Simulation summary

Sr2AgPuO6 in C2/m / HSE06 / calculated smallest direct band-gap energy Eg,dir 2.10 eV
hexagonal CeRaN2 in P63/mmc / HSE06 / calculated smallest direct band-gap energy Eg,dir 1.62 eV / calculated Eg (with SOC) 1.52 eV / calculated lowest direct bandgap including spin-orbit interaction 1.52 eV
tetragonal FeSrSi4O10 in P4/ncc / HSE06 / calculated smallest direct band-gap energy Eg,dir 4.47 eV
CsKAu2 in Amm2 / HSE06 / calculated smallest direct band-gap energy Eg,dir 0.28 eV / calculated Eg (with SOC) 0.11 eV / calculated lowest direct bandgap including spin-orbit interaction 0.19 eV
rhombohedral Mn2FeTi3P6O24 in R3 / HSE06 / calculated smallest direct band-gap energy Eg,dir 1.09 eV
orthorhombic RuCoO4 in Pnc2 / HSE06 / calculated smallest direct band-gap energy Eg,dir 0.91 eV
LiLaZr2N4 in Cmcm / r2SCAN / calculated smallest direct band-gap energy Eg,dir 0.66 eV
rhombohedral In2Zn2S5 in R3m / GW (G₀W₀@r²SCAN) / calculated smallest direct band-gap energy Eg,dir 1.10 eV / QP weight at the VBM 0.74 / quasiparticle renormalization factor Z at the CBM 0.78 / calculated Eg (with SOC) 1.09 eV / calculated lowest direct bandgap including spin-orbit interaction 1.09 eV; vs experiment: band gap 2.5 eV (IIIa, 300 K, direct, E perpendicular to c, reflection), band gap 2.7 eV (IIIa, 300 K, direct, E perpendicular to c, absorption)
rhombohedral RhCa3KO6 in R-3c / r2SCAN / calculated smallest direct band-gap energy Eg,dir 0.15 eV
triclinic Sn2AcRbBr8 in P-1 / r²SCAN+rVV10 / calculated smallest direct band-gap energy Eg,dir 3.43 eV / calculated Eg (with SOC) 3.12 eV
triclinic Nb2Tl4S11 in P-1 / HSE06 / calculated smallest direct band-gap energy Eg,dir 1.89 eV / calculated Eg (with SOC) 1.80 eV / calculated lowest direct bandgap including spin-orbit interaction 1.86 eV
K(HF)(H2PO4) in P21/c / r2SCAN / calculated smallest direct band-gap energy Eg,dir 6.54 eV
orthorhombic ordered Ba0.5Sr1.5Si in Pmc21 / HSE06 / calculated smallest direct band-gap energy Eg,dir 0.54 eV / calculated Eg (with SOC) 0.54 eV
monoclinic C6H13Cl2NO5 in P21 / HSE06 / calculated smallest direct band-gap energy Eg,dir 6.24 eV / calculated Eg (with SOC) 6.20 eV
monoclinic UCs2Cl2F4 in C2/m / r²SCAN+U / calculated smallest direct band-gap energy Eg,dir 2.38 eV / calculated Eg (with SOC) 2.22 eV
tetragonal AgSrF4 in I41/a / r2SCAN / calculated smallest direct band-gap energy Eg,dir 1.39 eV
tetragonal U2RaK2O7 in I4/mmm / HSE06 / calculated smallest direct band-gap energy Eg,dir 3.79 eV
trirutile zinc antimonate / HSE06 / calculated smallest direct band-gap energy Eg,dir 2.77 eV / calculated Eg (with SOC) 2.77 eV / calculated lowest direct bandgap including spin-orbit interaction 2.77 eV; vs experiment: band gap 3.38 eV (tri-rutile, single crystal, optical absorption), band gap 3.31 eV (single crystal, 295 K, UV-vis absorption edge)
tetragonal Nb2RaK2O7 in I4/mmm / HSE06 / calculated smallest direct band-gap energy Eg,dir 3.00 eV / calculated Eg (with SOC) 2.51 eV / calculated lowest direct bandgap including spin-orbit interaction 2.78 eV
trigonal Fr2GeF6 in P-3m1 / r2SCAN / calculated smallest direct band-gap energy Eg,dir 6.88 eV / calculated Eg (with SOC) 6.69 eV / calculated lowest direct bandgap including spin-orbit interaction 6.69 eV
triclinic TiInRb2I6 in P-1 / HSE06 / calculated smallest direct band-gap energy Eg,dir 1.71 eV / calculated Eg (with SOC) 1.66 eV
monoclinic SnPbLi4O6 in C2 / HSE06 / calculated smallest direct band-gap energy Eg,dir 3.84 eV / calculated Eg (with SOC) 3.67 eV / calculated lowest direct bandgap including spin-orbit interaction 3.85 eV
C2H6OS in P21/c / HSE06 / calculated smallest direct band-gap energy Eg,dir 5.68 eV / calculated Eg (with SOC) 5.68 eV
rhombohedral FeSn3P6O24 in R3 / HSE06 / calculated smallest direct band-gap energy Eg,dir 1.10 eV / calculated Eg (with SOC) 1.02 eV